{"formula": "rhombohedral Au3 Bi2 Na3", "sg": "#166", "xc": "r²SCAN+rVV10", "cell volume per atom [Å³ per atom]": 25}
{"formula": "CdGaON", "sg": "Pna21", "xc": "r²SCAN+rVV10", "cell volume per atom [Å³ per atom]": 13}
{"formula": "triclinic Mn3 Ni1 O12 Y4", "sg": "#2", "xc": "r²SCAN+U", "cell volume per atom [Å³ per atom]": 11}
{"formula": "Pt31ZrS32", "sg": "Imm2", "xc": "r2SCAN", "cell volume per atom [Å³ per atom]": 19}
{"formula": "tetragonal As1 Cd1 P1", "sg": "#92", "xc": "r²SCAN+rVV10", "cell volume per atom [Å³ per atom]": 25}
{"formula": "tetragonal Cu4 Hf1 Te4", "sg": "#121", "xc": "r²SCAN+rVV10", "cell volume per atom [Å³ per atom]": 24}
{"formula": "α-Mg2C3", "xc": "r2SCAN", "cell volume per atom [Å³ per atom]": 13}
{"formula": "alpha-GaO(OH)", "xc": "r2SCAN", "cell volume per atom [Å³ per atom]": 8, "experiment": "volume 8.21 Å³/atom (303 K, diffraction)"}
{"formula": "tetragonal Ba1 Cu2 O2", "sg": "#141", "xc": "PBEsol", "cell volume per atom [Å³ per atom]": 16, "experiment": "volume 16.48 Å³/atom (diffraction)"}
{"formula": "monoclinic B1 Li1 Ni1 O3", "sg": "#15", "xc": "r²SCAN+U", "cell volume per atom [Å³ per atom]": 9}
{"formula": "Ca2Co2O5", "sg": "Pbcm", "xc": "r²SCAN+U", "cell volume per atom [Å³ per atom]": 12, "experiment": "volume 11.94 Å³/atom (100 K, diffraction)"}
{"formula": "SrAu2GeSe4", "sg": "C2221", "xc": "r²SCAN+rVV10", "cell volume per atom [Å³ per atom]": 26}
{"formula": "Pb8BiIn15O40", "sg": "Cm", "xc": "r2SCAN", "cell volume per atom [Å³ per atom]": 15}
{"formula": "rhombohedral Co15 La2 Li2", "sg": "#166", "xc": "r2SCAN", "cell volume per atom [Å³ per atom]": 13}
{"formula": "tetragonal B1 Cl15 Li2 Zr6", "sg": "#139", "xc": "r²SCAN+rVV10", "cell volume per atom [Å³ per atom]": 22}
{"formula": "tetragonal Ag1 Al3 As2 Te2", "sg": "#115", "xc": "HSE06+D3", "cell volume per atom [Å³ per atom]": 25}